First-principles data

Nb6Cr5Mn (Immm) was studied in r2SCAN meta-GGA, where its site-projected magnetic moment of Mn equals 0.70 Bohr magnetons.

Within r2SCAN meta-GGA, YPaV2O8 (I-4m2) is found to have a site-projected magnetic moment of Pa of 0.19 Bohr magnetons.

Within r2SCAN meta-GGA, CuHgCr4S8 (F-43m) is found to have a site-projected magnetic moment of Cu of -0.20 Bohr magnetons and a site-projected magnetic moment of Cr of 2.75 Bohr magnetons.

Within r2SCAN+rVV10, Cu1 Eu1 Sc1 Te3 (Cmcm) is found to have a site-projected magnetic moment of Eu of 6.90 Bohr magnetons.

Within r2SCAN meta-GGA, B3 Co10 Ge1 (Fm-3m) is found to have a site-projected magnetic moment of Ge of -0.03 Bohr magnetons and a site-projected magnetic moment of B of -0.09 Bohr magnetons.

Within r2SCAN+U+rVV10, TlMnNpCl6 (P-31c) is found to have a site-projected magnetic moment of Mn of 4.49 Bohr magnetons, a site-projected magnetic moment of Np of -3.68 Bohr magnetons and a site-projected magnetic moment of Cl of 0.03 Bohr magnetons.

Within r2SCAN meta-GGA, C2 Cu1 Sb1 Sc4 (P-6m2) is found to have a site-projected magnetic moment of Cu of 0.06 Bohr magnetons.

Ni1 Rh4 (R-3m) was studied in r2SCAN meta-GGA, where its site-projected magnetic moment of Ni equals 0.90 Bohr magnetons.

Ce1 Co1 F6 Tl1 (P-31c) was studied in r2SCAN+U, where its site-projected magnetic moment of Ce equals 0.94 Bohr magnetons and its site-projected magnetic moment of Co equals 2.65 Bohr magnetons.

Within r2SCAN+rVV10, Br4 Ca1 Pu1 (C2/m) is found to have a site-projected magnetic moment of Pu of 5.49 Bohr magnetons.

Within r2SCAN meta-GGA, In1 Ni3 Te2 (I4/mmm) is found to have a site-projected magnetic moment of Te of 0.03 Bohr magnetons.

Br5 Cu1 Pu1 (C2/c) was studied in r2SCAN+rVV10, where its site-projected magnetic moment of Cu equals -0.23 Bohr magnetons and its site-projected magnetic moment of Pu equals 4.30 Bohr magnetons.

Within r2SCAN meta-GGA, Ni9 Sc1 Sr2 (R-3m) is found to have a site-projected magnetic moment of Sr of -0.04 Bohr magnetons and a site-projected magnetic moment of Sc of -0.13 Bohr magnetons.

Within r2SCAN meta-GGA, Fe3 Ge1 Ti2 (P63/mmc) is found to have a site-projected magnetic moment of Ti of -0.95 Bohr magnetons and a site-projected magnetic moment of Fe of 2.27 Bohr magnetons.

Ca1 Ni1 O8 Se2 (R-3) was studied in r2SCAN+U, where its site-projected magnetic moment of Ni equals 1.73 Bohr magnetons.

Fe5 Mn1 (Cm) was studied in r2SCAN meta-GGA, where its site-projected magnetic moment of Mn equals 3.51 Bohr magnetons.

Within r2SCAN+U+rVV10, Br6 Ce1 V1 (C2/m) is found to have a site-projected magnetic moment of Ce of 0.40 Bohr magnetons and a site-projected magnetic moment of V of 2.37 Bohr magnetons.

Co4 Ga1 Mn3 (I4/mmm) was studied in r2SCAN meta-GGA, where its site-projected magnetic moment of Co equals 1.00 Bohr magnetons and its site-projected magnetic moment of Ga equals -0.09 Bohr magnetons.

Cl6 Li1 Rb1 U1 (P-31c) was studied in r2SCAN+U, where its site-projected magnetic moment of U equals 1.89 Bohr magnetons.

Within r2SCAN meta-GGA, Cu6 Fe1 Ge1 S8 (F-43m) is found to have a site-projected magnetic moment of Cu of -0.16 Bohr magnetons and a site-projected magnetic moment of Fe of 3.23 Bohr magnetons.

Ca1 Cr2 Eu1 O6 (Pmn21) was studied in r2SCAN+U, where its site-projected magnetic moment of Eu equals 6.07 Bohr magnetons and its site-projected magnetic moment of Cr equals 2.06 Bohr magnetons.

Co3 O8 Sn1 (P63mc) was studied in r2SCAN+U, where its site-projected magnetic moment of Co equals 0.94 Bohr magnetons.

Within r2SCAN meta-GGA, K1 O6 Os1 Sb1 (Imma) is found to have a site-projected magnetic moment of Os of 0.85 Bohr magnetons.

Within r2SCAN+U, rubidium hexachlorouranate(IV) (P21/c) is found to have a site-projected magnetic moment of U of 1.88 Bohr magnetons.

Be2 F8 Na1 Zn1 (C2/m) was studied in r2SCAN meta-GGA, where its site-projected magnetic moment of Zn equals 0.18 Bohr magnetons.

Within r2SCAN meta-GGA, CaLa2Sc (P4/mmm) is found to have a site-projected magnetic moment of Ca of 0.14 Bohr magnetons, a site-projected magnetic moment of La of 0.08 Bohr magnetons and a site-projected magnetic moment of Sc of -0.03 Bohr magnetons.

Within r2SCAN+rVV10, Br8 Np2 Pb1 (C2/m) is found to have a site-projected magnetic moment of Np of 3.77 Bohr magnetons.

Au2 S2 Sc7 (Imm2) was studied in r2SCAN meta-GGA, where its site-projected magnetic moment of Au equals 0.03 Bohr magnetons.

Au1 Ni1 O2 (R-3m) was studied in r2SCAN+U, where its site-projected magnetic moment of Ni equals 1.41 Bohr magnetons, its site-projected magnetic moment of Au equals -0.13 Bohr magnetons and its site-projected magnetic moment of O equals -0.06 Bohr magnetons.

Within r2SCAN+U, As2 Fe1 O6 Sr2 (C2/m) is found to have a site-projected magnetic moment of Fe of 3.43 Bohr magnetons.

Within r2SCAN meta-GGA, Ni3 Pd1 Pt3 (R-3) is found to have a site-projected magnetic moment of Ni of 1.01 Bohr magnetons, a site-projected magnetic moment of Pd of 0.28 Bohr magnetons and a site-projected magnetic moment of Pt of 0.35 Bohr magnetons.

Measurements on Ca1 Co2 P2 (I4/mmm) find an ordered moment of 0.35 μB (single crystal, for Co, 4.2 K, zero-field 59Co NMR). Within r2SCAN meta-GGA, Ca1 Co2 P2 (I4/mmm) is found to have a site-projected magnetic moment of Co of 0.73 Bohr magnetons.